Crystal & Space group & Case & measured & Method & Remark & Result \\
\hline
Au4PbSiP4 & Amm2, no. 38 & - & - & PBE & doubtful: it includes the strain energy of another functional's geometry & formation energy -0.03 eV/atom \\
ordered In0.5Ga0.5As0.5Sb0.5 & R3m, no. 160 & S at the Sb position (S(Sb)), site fraction 1/7 & - & r2SCAN & - & density of states within about 0.4 eV of the Fermi level 0.109 states/eV per atom \\
SnGe2N4 & I-42d, no. 122 & - & - & r2SCAN & - & volume 12.4 Å³/atom \\
copper(311) & - & 10.7 Å thick & work function 4.42 eV ((311) face) & r2SCAN & - & work function 4.47 eV \\
Ga2AlPSb2(11-20) & P3m1, no. 156 & 6.3 Å thick & - & PBEsol & - & surface energy 0.60 J/m2 \\
ordered FeNiAs0.5P0.5 & R-3m, no. 166 & - & - & PET-OMat-S (machine-learned potential) & - & bulk modulus 172 GPa \\
GeBi2S2Te2 & R3m & - & - & rev-vdW-DF2 & - & lattice constant a 4.157 Å; lattice constant c 39.85 Å; density 6.763 g/cm³; mean distance to the nearest neighbour 2.880 Å; mean spacing of the layers 13.29 Å \\
ordered Ge0.5Si0.5O2(110) & C222_1, no. 20 & 15.2 Å thick & - & PBE & - & ionization potential 8.22 eV \\
gallium monosulfide & R3m, no. 160 & free-standing 2D crystal, 2L & - & LDA & - & electron affinity 4.16 eV \\
ordered Ge2.5Sn0.5N4 & Pm, no. 6 & neutral N monovacancy (V(N)) (site 5 of 8), 28-atom supercell, referenced to the pure elements & - & PET-OMat-S+D3(BJ) (machine-learned potential) & - & formation energy 0.98 eV \\
CrO2 & - & (001) film, about 7 Å thick, with Se for the outermost O & - & r2SCAN+rVV10 & - & density of states within about 0.2 eV of the Fermi level 0.411 states/eV per atom; spin polarisation near the Fermi level 67.40 %; largest spin moment on one atom 2.784 μB \\
TiPtGe2 & Pmn2_1, no. 31 & - & - & PBEsol & - & formation energy -0.55 eV/atom \\
Si4GeC3 & Cm, no. 8 & neutral C monovacancy (V(C)) (site 3 of 3), periodic cell with 32 atoms & - & PBE & - & density of states within about 0.4 eV of the Fermi level 0.107 states/eV per atom \\
AlIn5TeSe3S2 & - & free-standing 2D crystal & - & HSE06@PBE & doubtful & electron affinity 3.97 eV \\
Ge3Si & P3m1 & As substituting for Ge (site 2 of 6), 16.7% As & - & PBEsol & - & lattice constant a 4.034 Å; lattice constant c 12.78 Å; mean distance from the doped site to its 4 nearest neighbours 2.472 Å; change in volume per atom 1.619 % \\
magnesium indium selenide & R-3m, no. 166 & Fe at the Mg position (Fe(Mg)), site fraction 1/4 & - & PET-OMat-S (machine-learned potential) & doubtful: it includes the strain energy of another functional's geometry & substitution energy 2.76 eV \\
NbTiN2(11-20) & P3m1, no. 156 & 9.6 Å thick & - & PET-MAD-S 1.6 (machine-learned potential) & - & surface energy 1.59 J/m2 \\
PtCu2(100) & C2/m, no. 12 & 7.9 Å thick & - & PBEsol & - & work function 4.94 eV \\
RhCo & Pmmn, no. 59 & - & - & SevenNet-0 (machine-learned potential) & - & lowest optical phonon at the zone centre (negative if imaginary) 89.22 cm⁻¹ \\
cubic gallium mononitride(110) & - & 9.5 Å thick & GaN (P63mc): ionisation energy 7.5 eV (p-type; sum of electron affinity and band gap) & PBEsol & - & ionization potential 5.83 eV \\
Ge6TeS5 & - & free-standing 2D crystal & - & SevenNet-0 (machine-learned potential) & - & formation energy -0.19 eV/atom \\
NbWTe2S2 & - & sheet & - & PBEsol & doubtful & density of states within about 0.4 eV of the Fermi level 0.517 states/eV per atom \\
TeSe2 & P4_32_12, no. 96 & neutral Te-on-Se antisite (Te(Se)), Se-rich case, periodic cell with 24 atoms & - & PET-MAD-S 1.6+D3(BJ) (machine-learned potential) & - & formation energy -0.15 eV \\
ordered CdTe0.75Se0.25 & P-43m, no. 215 & - & - & PBE & - & volume 35.1 Å³/atom \\